crystal  space group  system  lab value  theory  remark  result
monoclinic NbZr2N3  No. 12  -  -  DFT (PBE)  -  density 7.533 g cm⁻³; average nearest-neighbor distance 2.260 angstrom; lattice parameter a 5.564 angstrom; b-axis lattice constant 9.639 angstrom; unit-cell edge length c 5.536 angstrom; cell angle beta (conventional cell) 109.5 °
wurtzite aluminum antimonide  -  -  AlSb (F-43m): volume 28.86 Å³/atom (diffraction)  WC  -  mean atomic volume 29.6 Å³ per atom
rhombohedral Mn2Fe2BaO8  No. 148  -  -  PBE+U  -  lattice parameter a 4.934 angstrom; unit-cell edge length c 26.43 angstrom
Pt3TeSSe4  -  2D sheet, uniaxial Δa/a0 = +1.6% at fixed transverse dimensions, with a the shortest lattice vector  -  HSE06@PBE  doubtful  electron affinity (EA) 4.42 eV